First-principles data

According to r2SCAN meta-GGA, the (100) surface plane of tetragonal LaOsGe3 (space group I4mm, tetragonal) (d_slab = 17.7 Å) has a D(E) averaged from about 0.2 eV below to about 0.2 eV above EF of 0.394 states/eV per atom. According to r2SCAN meta-GGA, Ti substituting for Ga in chalcopyrite CuGaS2 (space group I-42d) (10% Ti) has a calculated largest gap near EF of 0.756 eV and a calculated energy of the lowest unoccupied state relative to the highest occupied state of 0.756 eV. As measured, undoped CuGaS2 (chalcopyrite, I-42d) has a band gap of 2.43 eV.